{"formula": "Mg3BN3", "sg": "P6_3cm", "xc": "DFT (r2SCAN)", "calculated bandgap energy [eV]": 1.8}
{"formula": "orthorhombic perovskite SrPbO3", "xc": "hybrid DFT (HSE06)", "calculated bandgap energy [eV]": 1.4, "expt.": "band gap = 1.76 eV (optical)"}
{"formula": "Y3InO6", "sg": "Ia-3", "xc": "hybrid DFT (HSE06)", "calculated bandgap energy [eV]": 4.0, "expt.": "Y1.5In0.5O3 (alloy, Ia-3): band gap = 4.7 eV (film, UV-vis transmission)"}
{"formula": "Y2NiGaGe5", "sg": "Amm2", "xc": "DFT (r2SCAN)", "calculated bandgap energy [eV]": 0.0}
{"formula": "Sr6YSc(BO3)6", "sg": "R-3", "xc": "DD-RSH-CAM with spin-orbit coupling", "calculated bandgap energy [eV]": 8.7}
{"formula": "In3AlP4", "sg": "P-43m", "xc": "DD-r²SCANH with spin-orbit coupling", "calculated bandgap energy [eV]": 2.2, "expt.": "In3AlP4 (alloy, P63mc): band gap = 2.05 eV (nanostructure, 300 K, cathodoluminescence)"}
{"formula": "Bi2WO6", "sg": "Aea2", "xc": "hybrid DFT (HSE06)", "calculated bandgap energy [eV]": 3.3}
{"formula": "Ag2HgGeSe3S", "sg": "Cm", "xc": "r²SCANh", "calculated bandgap energy [eV]": 0.7}
{"formula": "NaGe2VO6", "sg": "C2/c", "xc": "hybrid DFT (HSE06)", "calculated bandgap energy [eV]": 3.4}
{"formula": "Ba4RuO6", "sg": "R-3c", "xc": "hybrid DFT (HSE06)", "calculated bandgap energy [eV]": 1.9}
{"formula": "monoclinic ZnMoO4", "xc": "r²SCANh", "calculated bandgap energy [eV]": 3.4, "expt.": "band gap = 3.22 eV (wolframite)"}
{"formula": "Sr2SiS4", "sg": "P2_1/m", "xc": "r²SCANh", "calculated bandgap energy [eV]": 4.0, "expt.": "band gap = 4.35 eV (monoclinic P21/m, powder, diffuse reflectance)"}